First-principles data

compound & space group & case & method & result & lab value \\
\hline
ZrS2 & - & sheet & HSEsol & calculated lowest direct band-gap energy E$_{dir}$ 2.556 eV & - \\
Ag$_{4}$Cr$_{3}$AlO$_{8}$ & C2/m & - & PBE+U & enthalpy of formation -1.72 eV atom⁻¹ & - \\
zinc blende InP & F$\bar{4}$3m & - & DFT (PBE) & ν$_{H}$ 0.276; theoretical Vickers hardness (H$_{v}$, empirical model) 4.796 GPa; longitudinal wave velocity of the polycrystalline aggregate 4.728 km/s; speed of sound (shear waves, polycrystal) 2.629 km/s; elastic Debye temperature θ$_{D}$ 293.0 K & Poisson's ratio = 0.292 (isotropic average of measured elastic constants), microindentation hardness = 435 kgf/mm², longitudinal speed of sound = 5.13 km/s, transverse speed of sound = 3.08 km/s, Debye temperature = 424 K (sphalerite, 200 K, calorimetric, from heat capacity at the stated temperature) \\
Na$_{3}$VO$_{4}$ & I$\bar{4}$2m & - & HSE06 hybrid DFT & calculated lowest direct band-gap energy E$_{dir}$ 5.624 eV & - \\
MgIn$_{3}$ & Pm$\bar{3}$m & - & WC & mean atomic volume 24.0 Å³/atom & - \\
In3GaTeSe3 & P3m1 & -2% uniaxial strain along [0001] & PBE+D3(BJ) & mean atomic volume 29.2 Å³/atom & - \\
HfZrTaSe$_{6}$ & - & 2D sheet & DFT (PBE) & electronic density of states near the Fermi level (within about 0.2 eV) 0.305 states/eV per atom & - \\
MnCo$_{4}$Ni$_{3}$ & P$\bar{4}$m2 & - & revTPSS & electronic density of states near the Fermi level (within about 0.2 eV) 0.944 states/eV per atom; electron spin polarization in an energy window around E$_{F}$ -52.73 %; largest atomic spin magnetic moment 3.124 μB & - \\